Calculated properties

Compound & Space group & Case & Functional & Remark & Result & experiment \\
\hline
Re₄Fe₂PtPd₃ & #99 & - & vdW-DF-cx & doubtful: it includes the strain energy of another functional's geometry & formation energy 0.3 eV per atom & - \\
YSc2As3 & I4/mmm & on the lattice of YSc2Sb3 & vdW-DF-cx & - & density of states within about 0.2 eV of the Fermi level 0.110 states/eV per atom & - \\
CsRbMgI4 & I4mm & - & DFT-HSE06 & - & lattice constant a 5.874 Å; lattice constant c 18.60 Å; density 3.882 g/cm³; mean distance to the nearest neighbour 3.169 Å & - \\
Ca2AgBiSe4 & P2/m & - & PET-MAD-S 1.6 (machine-learned potential) & - & formation energy -1.2 eV per atom & - \\
KCu₄S₃ & #123 & +1% biaxial strain in the (001) plane & DFT-PBEsol & - & volume 17 Å³ per atom & - \\
Zr₃GeO₈ & #121 & at 4.5 GPa & rigid-ion Morse (force field) & - & volume 11 Å³ per atom & Zr3GeO8 (I-42m) at ambient pressure: volume 10.91 Å³/atom (diffraction) \\
Rh₃Zn₂Sb & #164 & - & DFT-r2SCAN & - & density of states within about 0.2 eV of the Fermi level 0.530 states/eV per atom & - \\
ferroelectric LiTaO₃ & - & +1.12% shear strain between [0001] and [11-20] & DFT-HSE06 & - & calculated smallest direct gap 5.322 eV; energy relative to the unstrained cell 0.399 meV/atom; shear stress 1.123 GPa & unstrained LiTaO3 (R3c): smallest direct gap 4.9 eV (298 K) \\
CoAl₂ & #139 & - & DFT-r2SCAN & doubtful: a missing or small moment may come from starting with too little spin, or none & density of states within about 0.2 eV of the Fermi level 0.517 states/eV per atom; mean Fermi velocity 3.015 10⁵ m/s & - \\
Mg₄SiGeO₈ & #216 & - & TPSS & - & calculated smallest direct gap 4.198 eV & - \\
CrSi2-type WAl₂ & - & - & DFT-r2SCAN & - & volume 15 Å³ per atom & - \\
Cu₂HgGeS₃Se & #8 & - & DFT-HSE06 & - & volume 21 Å³ per atom & - \\
Fe₂Pd₃Au & #123 & spins ferromagnetic & OFR2 & doubtful: it includes the strain energy of another functional's geometry & formation energy -0.1 eV per atom & - \\
Mg3Zn4Se7 & R3m & - & DFT-PBEsol & without LO-TO splitting & highest zone-center phonon frequency 334 cm⁻¹ & - \\
NbPt₃S₈ & #164 & - & r2SCAN+rVV10 & - & calculated band gap 0.0 eV & - \\
cubic SrSnO₃ & - & +1.5% biaxial strain in the (111) plane & DFT-PBEsol & - & volume 14 Å³ per atom & unstrained SrSnO3 (Pnma): volume 13.07 Å³/atom (diffraction) \\
AlSe & Pnnm & - & MN12-SX & - & calculated band gap 2.6 eV & - \\
HfFeAs & #189 & - & DFT-r2SCAN & not the ground state & net magnetic moment 0.5 μB per atom & - \\
Cd₅Zn₂S₆Se & #160 & - & DFT-r2SCAN & - & volume 24 Å³ per atom & - \\
AuVS₂ & #166 & - & PET-MAD-S 1.6 (machine-learned potential) & - & lowest optical phonon at the zone centre (negative if imaginary) 86.19 cm⁻¹ & - \\
NaAg₃HfTe₄ & #215 & - & PBEsol0 & - & calculated band gap 3.0 eV & - \\
Rb₂Ag₂HfTe₄ & #12 & +1% biaxial strain in the (001) plane & DFT-PBEsol & - & calculated band gap 0.0 eV & - \\
Ag₃BiSe₄ & #7 & - & MACE-MPA-0 (machine-learned potential) & - & bulk modulus 38 GPa & - \\
Zr₂S₃ & #12 & -0.75% uniaxial strain along [100] & DFT-r2SCAN & - & volume 20 Å³ per atom & - \\